DFT-r2SCAN run on La3Bi6SbAs2 (C2/m), +0.5% biaxial strain in the (010) plane finished: atomic volume = 29 Å^3/atom
DFT-r2SCAN run on Lu4S (R-3m) finished: atomic volume = 26 Å^3/atom
DFT-PBEsol run on Ba2LuPO6 (Fm-3m) finished: atomic volume = 12 Å^3/atom
DFT-HSE06 run on L12 TiIr3 (Pm-3m), +1% biaxial strain in the (111) plane finished: atomic volume = 14 Å^3/atom [lab value: unstrained TiIr3 (Pm-3m): volume = 14.21 Å³/atom (diffraction)]
DFT-PBEsol run on BaPdF6 (Fm-3m) finished: atomic volume = 22 Å^3/atom
OFR2 run on Bi2O2Te (I4/mmm) finished: atomic volume = 20 Å^3/atom
MACE-MPA-0 (machine-learned potential) run on Sc4Co (I4/m), +1% biaxial strain in the (100) plane finished: atomic volume = 21 Å^3/atom
MS-PBEl run on Y2Ir2In (Immm) finished: atomic volume = 21 Å^3/atom
PET-MAD-S 1.6 (machine-learned potential) run on Mg3HgS4 (P-43m), at 3 GPa finished: atomic volume = 22 Å^3/atom
PET-MAD-S 1.6 (machine-learned potential) run on stannite Ag2CdSnSe4 finished: atomic volume = 28 Å^3/atom
PET-OMAD-S (machine-learned potential) run on TlInS2 (R3m) finished: atomic volume = 23 Å^3/atom [lab value: TlInS2 (P63/mmc): volume = 23.43 Å³/atom (diffraction)]
AM05 run on BaCuInSn (R3m) finished: atomic volume = 28 Å^3/atom